Mg3BN3 (space group P63/mmc) by r²SCAN => volume 12.3 Å³/atom [observed: volume 12.46 Å³/atom (diffraction)]
TlMgSbBr6 (space group P312), at p = 1 GPa by HSE => volume 33.8 Å³/atom
Rh4Ni3 (space group Cm) by GGA-PBEsol => volume 12.3 Å³/atom
BaAl2ZrO6 (space group P21/c), +1.2% biaxial strain in the (001) plane by rigid-ion Morse (force field) => volume 13.4 Å³/atom
CuAlSe2 (space group Pmm2) by GGA-PBEsol => volume 21.3 Å³/atom [observed: CuAlSe2 (I-42d): volume 21.54 Å³/atom (diffraction)]
Mo5Ni4 (space group I4/mmm), uniaxial strain ε = -1% along [110] by r²SCAN => volume 13.3 Å³/atom
PtCu3Al4 (space group Im-3m) by r²SCAN => volume 13.3 Å³/atom
Pb2HgS2Cl2 (space group C2/m), +3% (001) biaxial strain by r²SCAN (remark: doubtful: it relaxed to a cell whose proportions differ from the given one's by over 8%) => volume 31.1 Å³/atom
PbLa2O4 (space group Cmcm) by SevenNet-l3i5 (machine-learned potential) => volume 18.3 Å³/atom
C26H26Br2N2Te3 (space group P-1) by rVV10 => volume 11.2 Å³/atom
Pt9AlSn2 (space group P4/mmm) by N12 => volume 15.7 Å³/atom
Fr3RbCu4 (space group Pmmm), +0.5% biaxial strain in the (001) plane by r2SCAN0 => volume 42.6 Å³/atom